Simulation summary

* Sr2ZnGe2O7 [P-421m]: r²SCAN volume 14.8 Å³ per atom [measured: volume 14.75 Å³/atom (diffraction)]
* orthorhombic MoCa2O4 [Pbca]: r2SCAN+U bulk modulus 142 GPa
* tetragonal Ir2Mn(001) [I4/mmm]: r2SCAN+rVV10 work function 5.38 eV
* tetragonal Ru5TaSc4 [P4/mmm]: r²SCAN density 8.90 g/cm³, energy above competing phases 18 meV/atom, cohesive energy 6.18 eV/atom, states at Fermi level 0.49 per eV per atom
* trigonal CdMg5S6 [P31m]: HSE energy of formation -1.44 eV per atom
* orthorhombic Ti2RaO5(100) [Pnma]: r²SCAN surface energy 0.79 J/m²
* Ge3Si [P-4m2]: r²SCAN density 4.63 g/cm³, energy above competing phases 8 meV/atom, cohesive energy 4.07 eV/atom
* rhombohedral InScSe2 [R-3m]: r2SCAN+rVV10 shear modulus 28 GPa, Young's modulus 71 GPa
* Zn2Si2BiAs3 [C2]: perturbation theory (r2SCAN) electronic permittivity, as AMSET was given it 13.6
* orthorhombic AlBa3P3 [Cmce]: r²SCAN shear modulus 20 GPa, Young's modulus 53 GPa
* LiNO3 [R-3c], (10-14) surface: r2SCAN+rVV10 surface energy 0.33 J/m²
* trigonal ReTi2 [P-3m1]: r2SCAN, for the best-conducting or the mean polarisation (remark: above a zero of ε1 at 1.85 eV that is too damped to count) energy of the lowest plasmon for the best-conducting or the mean polarisation 13.65 eV
* hexagonal NiMn3Zr2 [P63/mmc]: r²SCAN density 6.97 g/cm³, energy above competing phases 7 meV/atom, cohesive energy 4.53 eV/atom, states at Fermi level 0.79 per eV per atom
* orthorhombic In4Sb3P [Pmm2]: r2SCAN+rVV10 bulk modulus 50 GPa
* orthorhombic ZrCa2O4(130) [Pbam]: r²SCAN surface energy 1.26 J/m²
* orthorhombic InNi2Y2 [Cmmm]: r²SCAN density 6.70 g/cm³, energy above competing phases -37 meV/atom, cohesive energy 4.53 eV/atom, states at Fermi level 0.52 per eV per atom